With PBE+D3(BJ), we obtain for AlB₃N₄ [Imm2, no. 44] (remark: doubtful) a hole conductivity effective mass (directional harmonic mean) of 1.118 mₑ.
With GW (G0W0@PBE), we obtain for WZ indium(III) phosphide a calculated band-gap energy of 1.06 eV. As measured, InP (P63mc) has a band gap of 1.42 eV (nanostructure, 300 K, photoluminescence).
With DFT-PBEsol, we obtain for ordered Ge₀.₂₅Si₀.₇₅ [Cm, no. 8] (-2% (001) biaxial strain) a unit-cell edge length a of 19.78 Å, a unit-cell parameter b of 3.812 Å, a lattice parameter c of 6.770 Å, a density of 3.236 g cm⁻³, an average nearest-neighbour interatomic distance of 2.338 Å and a shortest center-to-vertex distance in the Si coordination polyhedron of 2.322 Å.
With GLLB-SC, we obtain for CuInCl₄ [P2/m, no. 10] (2 GPa) a calculated band-gap energy of 2.67 eV.
With DFT-PBEsol, we obtain for Ta2W3CN4 [Amm2] (+1% uniaxial strain along [001]) a longest C–X distance (X = first-shell neighbor) of 2.233 Å and an avg. transverse strain ε_T of -0.210 %.
Calculations on AgCd [Pm3̄m, no. 221] with DFT-r2SCAN yield an electronic density of states near the Fermi level (within about 0.2 eV) of 0.237 states/eV per atom and a mean magnitude of the group velocity on the Fermi surface of 15.35 10⁵ m/s.
Calculations on 19H-SiC [P3m1] (-0.5% biaxial strain in the (10-10) plane) with DFT-PBE yield an E_strained − E_unstrained of 1.142 meV per atom and a mean biaxial stress (tension positive) of -2.714 GPa.
With PET-OMAD-S (machine-learned potential), we obtain for NiCuAl₂ [P4/mmm, no. 123] (remark: without LO-TO splitting) a maximum zone-center phonon frequency (no LO-TO splitting) of 350 cm⁻¹.
With DFT-r2SCAN, we obtain for ordered AlP₀.₅As₀.₅ [R3m, no. 160] (uniaxial strain ∥ [0001]: +3%) an E_strained − E_unstrained of 8.828 meV per atom and an axial stress under uniaxial loading (tensile positive) of 4.391 GPa.
Calculations on BaSrTiSnO₆ [Pmmm, no. 47] with DFT-r2SCAN yield a minimum optical phonon frequency ω_min at the Γ point (imaginary modes negative) of -222.5 cm⁻¹.
With DFT (LDA), we obtain for HfCrC [P3m1, no. 156] (in the HfMoC lattice) a calculated band-gap energy of 0.00 eV.
With PBE+U, we obtain for Sr3PdCrO6 [C2/c] a unit-cell edge length a of 9.441 Å, a unit-cell parameter b of 9.796 Å, a lattice parameter c of 6.793 Å and a conventional unit cell angle β of 92.00 deg.
Calculations on ordered AlIn₀.₅Ga₀.₅Se₃ [P6̄m2, no. 187] with MACE-MPA-0+D3(BJ) (machine-learned potential) yield a C11 of 86.87 GPa, a C12 of 93.20 GPa, a C13 of 34.16 GPa, a C33 of 100.9 GPa and a C44 of 21.65 GPa.
With DFT-HSE06, we obtain for TiSn2S3Se3 [P3m1] a calculated band-gap energy of 0.91 eV.
With DFT-PBEsol, we obtain for ordered Ta₀.₅Nb₀.₅Ru₃ [P4/mmm, no. 123] an electronic density of states near the Fermi level (within about 0.2 eV) of 1.133 states/eV per atom.
Calculations on a freestanding sheet of SnSSe with DFT (LDA) yield a unit-cell edge length a of 3.695 Å, a unit-cell parameter b of 6.384 Å, an average nearest-neighbour interatomic distance of 2.596 Å and a thickness excluding van der Waals radii of 3.203 Å.